Calculated properties

SevenNet-0 (machine-learned potential) predicts that β-titanium has an atomic volume of 17.2 Å³ per atom. Experimentally, it has a volume of 17.68 Å³/atom (298 K, diffraction). DFT-PBEsol predicts that a 2D form of BiSbSe3 (+4.8% in-plane biaxial strain) has an E_vac − E_CBM of 5.68 eV.